{"compound": "Ce2AlGe2", "space_group": "P4/mbm", "method": "r²SCAN", "total magnetic moment per atom [Bohr magnetons per atom]": 0.00}
{"compound": "Sr2FeTaO6", "space_group": "P2_1/c", "method": "r²SCAN", "formation enthalpy [eV atom⁻¹]": -2.94}
{"compound": "YMgCu4", "space_group": "F-43m", "method": "GGA-PBE", "formation enthalpy [eV atom⁻¹]": -0.24}
{"compound": "LiLa4NiO8", "space_group": "Cmmm", "method": "r2SCAN+U", "formation enthalpy [eV atom⁻¹]": -3.16}
{"compound": "MgCd(SeO3)2", "space_group": "P2_1/c", "method": "r²SCAN", "formation enthalpy [eV atom⁻¹]": -1.44}
{"compound": "Ba3CrSn2O9", "space_group": "C2/m", "method": "a test of r2SCAN+U's magnetic order (no splitting calculated)", "average altermagnetic spin splitting (HSE06) [eV]": 0.000}
{"compound": "Li12Cu5Al3", "space_group": "Pmm2", "method": "GGA-PBE", "ρ [g/cm^3]": 2.56, "energy relative to competing phases [meV/atom]": 12, "cohesive energy per atom [eV atom⁻¹]": 2.48, "density of states at the Fermi level [per eV per atom]": 0.37}
{"compound": "YFeI", "space_group": "P-3m1", "method": "r2SCAN+rVV10", "formation enthalpy [eV atom⁻¹]": -0.69}
{"compound": "NaAlS2", "space_group": "R-3m", "method": "HSE06", "theoretical direct band gap [eV]": 4.10, "ρ [g/cm^3]": 2.65, "energy relative to competing phases [meV/atom]": -39}
{"compound": "LiPS3", "space_group": "C2/m", "method": "r²SCAN", "volume per atom [Å3/atom]": 21.2, "observed": "volume 20.67 Å³/atom (diffraction)"}
{"compound": "KSmS2", "space_group": "R-3m", "method": "r2SCAN+rVV10", "bulk modulus B [GPa]": 47}
{"compound": "FePdCl4", "space_group": "C2/c", "method": "r2SCAN+U", "remark": "the magnetic order is undecided", "total magnetic moment per atom [Bohr magnetons per atom]": 0.00}